Simulation summary

r2SCAN run on InSnF5 in Immm finished: conduction-band effective mass = 0.56 m_e
PBEsol run on Y3CuZn2 in P-3m1, on the lattice of Y3AuZn2 finished: c-axis resistivity–mean free path product = 22.77 10⁻¹⁶ Ω m²
PBEsol run on Sc2InGaN4 in R3m finished: theoretical smallest direct gap = 1.371 eV
HSE06 run on La2MnFeO6 in R-3 finished: volume per atom = 11.8 Å³ per atom
r2SCAN run on NaCaLuH6 in P-6, (0001) plane strained biaxially by -1% finished: theoretical smallest direct gap = 4.112 eV
r2SCAN+D3(BJ)-ATM run on Na2CdI4 in Cmmm finished: ΔHf = -1.35 eV per atom
PBEsol+SOC run on Y2ZnIn in P4/mmm, +1.2% uniaxial strain along [001] finished: average DOS within approximately ±0.2 eV of the Fermi level = 0.751 states/eV per atom, ⟨vF⟩ = 3.144 10⁵ m/s
r2SCAN run on Mg3Zn2O5 in R-3m, (0001) plane strained biaxially by +0.8% finished: ε⊥ (normal to the (0001) plane) = -0.425 %
MACE-MPA-0 (machine-learned potential) run on Ba3LaO4 in I4/mmm finished: volume per atom = 21.1 Å³ per atom
MACE-MPA-0 (machine-learned potential) run on TaGe2 in I4/mmm finished: volume per atom = 16.6 Å³ per atom [measured: TaGe2 (P6222): volume = 15.79 Å³/atom (diffraction)]
r2SCAN+SOC run on L10 NiPd in P4/mmm finished: average DOS within approximately ±0.2 eV of the Fermi level = 1.300 states/eV per atom, maximum atom-resolved spin moment = 0.925 μB, maximum absolute site-resolved orbital moment m_orb = 0.079 μB
HSE06 run on TiSn in P63/mmc (remark: without LO-TO splitting) finished: highest-frequency Γ mode without LO–TO splitting = 269 1/cm
r2SCAN run on Ba2Y2AgAuSe2Te4 in Amm2 finished: directionally averaged hole effective mass (harmonic mean) = 0.338 m_e
PET-OMat-S (machine-learned potential) run on Mg6AgZn in I4/mmm finished: ΔHf = -0.07 eV per atom
SevenNet-l3i5+D3(BJ) (machine-learned potential) run on Sc7GaN8 in I4/mmm finished: ΔHf = -1.87 eV per atom
PBEsol run on LiBeN in P63/mmc (remark: without LO-TO splitting) finished: highest-frequency Γ mode without LO–TO splitting = 906 1/cm
r2SCAN run on CdSO4 in Cmcm finished: Debye characteristic temperature from elastic data = 366.2 K
LDA run on NiB in Cmcm finished: theoretical bandgap energy = 0.00 eV [measured: band gap = 0 eV (metallic, no gap)]
WC run on Pt3SiGe in Cmcm (remark: doubtful: it includes the strain energy of another functional's geometry) finished: ΔHf = -0.58 eV per atom
r2SCAN run on Mg2CdO3 in P-3m1, (10-10) plane strained biaxially by -0.8% (remark: without LO-TO splitting) finished: highest-frequency Γ mode without LO–TO splitting = 610 1/cm
WC run on Ta2NbIn in P4/mmm finished: average DOS within approximately ±0.2 eV of the Fermi level = 0.563 states/eV per atom
PBEsol run on SrAgAs in P-6m2 finished: average DOS within approximately ±0.4 eV of the Fermi level = 0.205 states/eV per atom, largest normal-mode wavenumber at the simulation cell's Brillouin-zone center = 214.0 1/cm
SevenNet-0 (machine-learned potential) run on MgCd5S4Se2 in Cm finished: Voigt–Reuss–Hill shear modulus = 14.06 GPa, aggregate Young's modulus Y (VRH) = 38.43 GPa, largest normal-mode wavenumber at the simulation cell's Brillouin-zone center = 293.7 1/cm, Voigt-Reuss-Hill Poisson ratio ν_VRH = 0.367, polycrystalline longitudinal elastic wave velocity vl = 3.858 km/s, transverse sound velocity vt of the polycrystalline aggregate = 1.771 km/s
HSE06+BSE run on MoO2F2 in Pmc21 finished: ground-state direct-exciton binding energy = 2.448 eV, E_opt (first bright exciton) = 3.885 eV